LaSb (space group P4/mmm) by r²SCAN+rVV10 => volume 30 Å³/atom [experimental value: LaSb (Fm-3m): volume 33.93 Å³/atom (diffraction)]
Lu2ZrS4 (space group P2/m) by r2SCAN => volume 21 Å³/atom
Rb2LiAs7 (space group R3) by HSEsol => volume 32 Å³/atom
Rh1 Sr1 (space group #63) by PBE => volume 28 Å³/atom
TmNi4Be4 (space group I4/mmm) by PBE => volume 11 Å³/atom
NaScCl3 (space group Fddd) by r2SCAN => volume 23 Å³/atom
Au1 Pt1 Zn2 (space group #123) by PBE => volume 15 Å³/atom
N1 Zr2 (space group #164), without spin polarization by rev-vdW-DF2 => volume 16 Å³/atom